Computed values

monoclinic BN2O6P3 (C2, No. 5)
functional: r2SCAN, static, by perturbation theory
maximum static SHG coefficient for parallel polarizations: 1.73 pm/V
static powder d_eff: 1.18 pm/V

Ni3CuSi4 (Pm)
functional: r2SCAN
cell volume per atom: 12 A^3/atom

Gd2W4O15 (P21/c)
functional: r2SCAN
ΔH_f: -2.7 eV atom⁻¹

MgNiGe (P4/nmm)
functional: r2SCAN
lowest principal value of ρ_e-ph at 300 K from the r2SCAN functional: 15.93 micro-ohm cm
resistivity anisotropy ρ_max/ρ_min (r2SCAN): 1.19
phonon-limited resistivity at 77 K from the Ziman formula (r2SCAN): 2.92 micro-ohm cm
temperature coefficient of resistivity (TCR) due to electron-phonon scattering at 300 K, calculated with r2SCAN: 0.357 % per K
τ_Drude (300 K, r2SCAN): 8.6 fs
plasma energy ħω_p (r2SCAN): 5.81 eV

hexagonal Al3BC (P63/mmc, No. 194)
functional: HSE06 with spin-orbit coupling where it matters, over all directions
average electron effective mass: 0.27 m_0

hexagonal AsCuLi2 (P63/mmc, No. 194), (0001) surface plane
functional: r2SCAN
surface energy γ: 0.4 J/m^2

LiNbCoGa (F-43m), carriers: electrons
functional: PBEsol, with the gap widened to HSE06's
optical dielectric constant ε_∞ with the gap opened to match HSE06: 22.2
static relative permittivity ε_r with the bandgap opened to match HSE06: 39.3

α-F3N
functional: rev-vdW-DF2
ρ: 1.97 g/cc
energy relative to competing phases: -476 meV atom⁻¹

Tl4RaSe7 (Pc)
functional: HSE06
calculated electronic band gap: 1.1 eV

cubic AlBaO6SrTa (F-43m, No. 216), temperature: 300, mass of: Ba, mass: 87.6
functional: Boltzmann equation in the hybrid HSE06, with Ba's mass set to 87.6
HSE06 Boltzmann-transport mean phonon thermal conductivity at 300 K with mass substitution on one element: 6.38 W/m·K
maximum directional κ_lat at T = 300 K from the phonon BTE with HSE06 force constants and an artificial mass for one element: 6.38 W/m·K
smallest principal value of the HSE06 BTE lattice thermal conductivity tensor at 300 K with the mass of one element artificially altered: 6.38 W/m·K
phonon thermal conductivity anisotropy (highest/lowest direction) at 300 K from the Boltzmann equation in HSE06, with mass substitution on one element: 1.00
average κ_L without isotope scattering at 300 K (HSE06 BTE, one element's mass modified): 6.39 W/m·K
phonon ⟨Γ/ω⟩ at 300 K (HSE06, BTE, modified mass for one element): 1.78 %

orthorhombic AsGe (Pnnm, No. 58)
functional: HSE06
calculated smallest valence-to-conduction band separation at the same k-point: 1.39 eV
ρ: 4.08 g/cc
energy relative to competing phases: 21 meV atom⁻¹
experiment: AsGe (monoclinic layered, C2/m): band gap 0.8 eV (single crystal, 77 K, scanning tunnelling spectroscopy); AsGe (tetragonal high-pressure phase (distorted NaCl), quenched, I4mm): density 6.1 g/cm³ (X-ray density)

orthorhombic AlSbTeZn (Pmm2, No. 25)
functional: r2SCAN+rVV10
net magnetization: 0.0 Bohr magnetons per atom